formula  space group  system  experiment  theory  remark  result
KNa13Ra7Ba14Hg7As14S14  P3, trigonal  -  -  r2SCAN  -  volume per atom 32.4 A^3/atom
In3TeSe2  P63cm, hexagonal  -  -  r2SCAN+rVV10  -  net spin moment 0.00 μB per atom
Mo3As  Pm-3n, cubic  -  -  r2SCAN  -  net spin moment 0.00 μB per atom
Cu2S  P-31c, trigonal  -  Cu2S (P43212): volume = 15.02 Å³/atom (diffraction)  r2SCAN  -  volume per atom 14.9 A^3/atom
KGaSe2  I4/mcm, tetragonal  -  -  r2SCAN+rVV10  -  volume per atom 25.6 A^3/atom
Hf3SeS  P4/nmm  -  -  r2SCAN+D4  -  rigidity modulus 52 GPa; elastic modulus (E) 126 GPa
La3AlTiS7  P63, hexagonal  -  -  HSE06  -  theoretical band gap 1.25 eV
Na2Mo3S4  P-1, triclinic  -  -  r2SCAN  -  bulk modulus K 53 GPa
(N2O)(CF4)2(PF5)5  R3m, rhombohedral  -  -  DD-r2SCANH  -  theoretical band gap 11.95 eV
Co5Si3  P63/mcm, hexagonal  -  -  r2SCAN  -  rigidity modulus 88 GPa; elastic modulus (E) 231 GPa
CaBiMgO2(AsO4)  Pnma, orthorhombic  -  -  r2SCAN  -  E_f -2.20 eV atom⁻¹
Zr2O3  P-4m2, tetragonal  -  -  r2SCAN, from the Fermi surface  -  mean plasma frequency 2.06 eV
Li2MgSiTe2Se2  Pc  -  -  r2SCAN  -  volume per atom 27.3 A^3/atom
LiBa4Ta3N8  P21/c, monoclinic  -  -  HSE06  -  theoretical direct gap E_g^dir 3.36 eV; theoretical fundamental gap including spin–orbit effects 3.29 eV
Mg3SiSe  R-3m  -  -  r2SCAN+rVV10  -  E_f -0.65 eV atom⁻¹
Li2Mg3HfW2O12  R3  -  -  r2SCAN+U  -  theoretical band gap 3.88 eV
HgBeSe2  I-42d, tetragonal  -  -  r2SCAN  -  rigidity modulus 29 GPa; elastic modulus (E) 76 GPa
Sr16AuZr7O30(O2)  P1, triclinic  -  -  r2SCAN0  -  E_f -3.16 eV atom⁻¹
Zn5Ga10Se12S8  I-4, tetragonal  -  -  r2SCAN+rVV10  -  bulk modulus K 52 GPa
Ra2FeCu3As4  P42/mcm, tetragonal  -  -  r2SCAN  -  site magnetic moment (max.) 3.02 μB; μ_0M_s 0.18 T; absolute value of the spin polarization at E_F 51 %; min(E_non-FM) − E_FM 41 meV per magnetic atom
(02-21) ScNbFeAl3 surface  R-3m, rhombohedral  -  -  r2SCAN  -  specific surface energy 1.83 J/m2
(102) MnB2 surface  Pnma, orthorhombic  -  -  r2SCAN  -  specific surface energy 2.39 J/m2
CaPd2Si2  I4/mmm  -  -  r2SCAN  -  net spin moment 0.00 μB per atom
Hf4Mo4B16H  P3m1, trigonal  -  -  r2SCAN  -  net spin moment 0.00 μB per atom
HfTi5N4  C2/m, monoclinic  -  -  r2SCAN  -  volume per atom 11.8 A^3/atom
CdIn2Te4  P-42m, tetragonal  -  -  a learned potential, on slabs that it relaxed and DFT didn't  -  average surface energy of the equilibrium crystal shape from slabs relaxed with a machine-learned potential rather than DFT 0.51 J/m2; relative area of the predominant {hkl} family on the equilibrium crystal shape (ECS), from MLIP-optimized slabs without DFT reoptimization 41 %; equilibrium morphology flatness from MLFF-optimised slabs without DFT re-optimisation 1.19; elongation of the Wulff polyhedron based on surface slabs relaxed by a machine-learned force field instead of DFT 1; ECS sphericity from MLFF-relaxed slabs without DFT relaxation 0.93
NbGe  P213, cubic  -  -  r2SCAN  -  mass per unit volume 8.12 g/cm^3; formation energy with respect to competing phases 69 meV atom⁻¹; E_coh 5.54 eV atom⁻¹; electronic density of states at the Fermi level N(E_F) 0.38 per eV per atom
(0001) Na2P surface  P-6m2, hexagonal  -  -  r2SCAN  on the first side of (0001), with the saddle 0.67 eV below the gas  r²SCAN barrier height E_b for dissociative chemisorption of gaseous H2O 0.00 eV
In2Ga4Al2SbAs7  Pm, monoclinic  -  -  r2SCAN+rVV10  -  mass per unit volume 5.10 g/cm^3; formation energy with respect to competing phases 36 meV atom⁻¹; E_coh 3.48 eV atom⁻¹
ScNi3  P-4m2  (103) surface  -  r2SCAN  -  specific surface energy 2.10 J/m2
β-SnS  -  -  SnS (Pnma): formation enthalpy = -100 kJ/mol (298 K)  optB86b-vdW  -  E_f -0.53 eV atom⁻¹
BaHfZr5Pb  Cmcm, orthorhombic  -  -  r2SCAN  -  bulk modulus K 46 GPa